compound; space group; system; experiment; functional; computed Eg [eV]
orthorhombic In2Ga; Fmmm; Fmmm-type ordering; -; DFT (PBE); 0.00
monoclinic InAlO3; Cm; -; -; PBE0@PBE; 4.14
tetragonal tantalum dioxyfluoride (TaO2F); P42/mmc; under 4.5 GPa pressure; TaO2F (Pm-3m) at ambient pressure: optical gap = 4.1 eV (powder, diffuse reflectance); HSE06@PBE; 3.94
hexagonal LiMgPt4; P-6; +3.6% biaxial strain in (0001), no Poisson relaxation; -; PW91; 0.00
Bi2TiFeO6; Amm2; -; -; hybrid DFT (HSE06); 1.87
Mg2CdZnS4; C2/m; -; -; HSE06@PBE; 2.29
trigonal SnSi5C6; P3m1; (0001)-plane biaxial strain: -0.8%; -; HSE06@PBE; 1.55
monoclinic CsRbLi4Br6; C2/m; -; -; HSE06@PBE; 5.25
wurtz-stannite Li2CdSnS4; -; +3% biaxial strain in (010), no Poisson relaxation; unstrained Li2CdSnS4 (Pmn21): band gap = 3.26 eV (powder, diffuse reflectance); HSE06@PBE; 2.78
HfOsSi; P-62m; +1.2% uniaxial strain along [11-20]; -; DFT (PBEsol); 0.00
hexagonal Hf3Al3C5; P63/mmc; +1% biaxial strain in (0001), no Poisson relaxation; -; DFT (PBEsol); 0.00
InGaSe2; R3m; -2.4% biaxial strain in the (0001) plane; -; PBE+D3(BJ); 0.83